Calculated properties

[DFT-r2SCAN] CdTa2O6 (Imm2): hole effective mass m_h* harmonically averaged over directions = 1.971 m₀
[DFT-HSE06] NbInO4 (Cmcm): ΔH_f = -2.2 eV/atom
[PET-OMat-S (machine-learned potential)] NiRuSrSi2 (I-4m2) (remark: without LO-TO splitting): highest Γ-point phonon frequency = 389 cm^-1
[HLE16] BiAgSrBa (F-43m), (111) in-plane biaxial strain of +1.5%: computed E_g (direct) = 0.640 eV
[v2-sregTM] TiPt2Se4Te2 (P-3m1), +2% uniaxial strain along [11-20], other dimensions held: density of states N(E) averaged over approximately E_F ± 0.2 eV = 0.345 states/eV per atom, spin polarisation near the Fermi level = 54.52 %, largest single-site spin moment (m_max) = 0.238 μB
[PET-OMat-S (machine-learned potential)] β-TeO3, uniaxial strain ε = +0.8% along [0001]: mean atomic volume = 12 A^3/atom [observed: unstrained TeO3 (R-3c): volume 11.35 Å³/atom (diffraction)]
[WC] Ir3Ru (Pm-3m): density of states N(E) averaged over approximately E_F ± 0.2 eV = 0.924 states/eV per atom, mean Fermi speed = 6.421 10⁵ m/s
[DFT-PBEsol] ordered K0.5Rb0.5NaS (P4mm): hole effective mass m_h* harmonically averaged over directions = 1.365 m₀, G_VRH = 12.93 GPa, polycrystalline Young's modulus (Hill) = 33.06 GPa, elastic tensor component C11 = 46.96 GPa, elastic tensor component C12 = 7.27 GPa